1. rhombohedral InAlSe$_3$ in R$\bar{3}$: PBEsol lowest ω$_{opt}$(Γ) (< 0 if imaginary) 57.79 1/cm
2. thenardite (sodium sulfate) in Fddd: LDA cell parameter a 5.763 Å, b lattice parameter 9.553 Å, cell parameter along the c axis 12.09 Å, D$_{calc}$ 2.836 g/cm³, avg. NN distance r$_{NN}$ 1.710 Å, minimum first-shell distance around Na 2.275 Å [measured: a = 5.86 Å (oF56, on the paper's own axes), density = 2.66 g/cm³ (thenardite, from specific gravity)]
3. hexagonal CdIn$_2$SnO$_6$ in P$\bar{6}$m2: LDA ΔE$_f$ -1.47 eV/atom
4. löllingite (iron diarsenide): HSE06 theoretical direct gap E$_g$,dir 1.588 eV
5. La2AlTaO7 in Cmmm: PBEsol (remark: doubtful) hole eff. mass (directional harmonic avg.) 1.371 m₀
6. orthorhombic Si$_3$GeSn$_2$ in Imm2, +0.8% uniaxial deformation along [001]: r²SCAN maximum distance from Ge to its first-shell neighbors 2.609 Å
7. orthorhombic HfGeO$_4$ (hafnium germanate) in Cmmm: PBE theoretical band gap E$_g$ 1.55 eV
8. monoclinic FeCoNi$_2$ in C2/m: PBE magnetic moment per atom 1.43 Bohr magnetons per atom
9. hexagonal BN (boron nitride) in P$\bar{6}$m2: GW (G0W0@LDA) theoretical direct gap E$_g$,dir 5.926 eV [measured: BN (hexagonal (layered), P63/mmc): smallest direct gap = 6.42 eV (film, 300 K, photocurrent excitation spectroscopy)]
10. 2H-SiC in P63mc: MACE-MPA-0 (machine-learned potential) C$_{44}$ 128.2 GPa, VRH Poisson's ratio 0.202, Vickers hardness (empirical model) 24.41 GPa, longitudinal sound velocity v$_l$ (polycrystalline) 11.76 km/s, transverse sound velocity v$_t$ of the polycrystalline aggregate 7.182 km/s, Θ$_D$ (elastic) 1074 K [measured: SiC (3C, F-43m): Debye temperature = 1200 K; SiC (phase not stated): Vickers hardness = 25 GPa (typical engineering ceramic), longitudinal speed of sound = 12.2 km/s (ceramic, average over several tests, plate impact tests), transverse speed of sound = 7600 m/s, or 7.6 km/s (ceramic, 1.8% porosity); SiC (α, P63mc): Poisson's ratio = 0.19 (ceramic)]
11. monoclinic YGa$_2$AlN$_4$ in Pm: PBE effective mass of electrons 0.22 m₀
12. ferroelectric lithium niobate: rSCAN (remark: doubtful: it includes the strain energy of another functional's geometry) ΔE$_f$ -2.87 eV/atom [measured: formation enthalpy = -1338 kJ/mol]